Benchmark for Y6NiI10 (P-1)

Volume
- calculated, DFT (PBE): 38.67 Å³/atom
- calculated, PET-OMat-S (machine-learned potential): 38.49 Å³/atom
- calculated, r²SCAN+rVV10: 36.2 Å³/atom
- calculated, DFT (PBEsol): 35.38 Å³/atom
- measured: 36.06 Å³/atom (293 K, diffraction)